Q: What does a Pourbaix diagram (r2SCAN, with tabulated energies of ions and oxides) give for orthorhombic Fe1 Ir2 [Immm, No. 71] (pH: 0)?
A: The Pourbaix decomposition energy at pH 0 and 0.3 V is 0.59 eV per atom, the fraction of non-O, non-H atoms dissolved or released as gas at pH 0 and 0.3 V is 33 % and the volume ratio of oxygen-containing solid products to the parent phase at pH 0 and 0.3 V is 0.0.